Computed values

formula  space group  system  experiment  functional  remark  result
In5GaN6  P3m1, No. 156  -1.5% isotropic strain within the (11-20) plane  -  r²SCAN  doubtful: the gap is so narrow that the bands may be crossed or inverted  theoretical Eg (direct) 0.108 eV
AlGa2InSb4  R3m, No. 160  -  -  PET-MAD-S 1.6 (machine-learned potential)  -  lowest optical-branch frequency at the BZ center (negative for an imaginary mode) 32.11 cm^-1
TiMg4SiO8  F-43m, No. 216  -  -  SCAN  -  V/N 10 Å³ per atom
2H-MoTe2  P63/mmc  +1% biaxial strain in the (0001) plane  unstrained MoTe2 (2H hexagonal, P63/mmc): band gap 0.83 eV  LDA  -  theoretical Eg 0.6 eV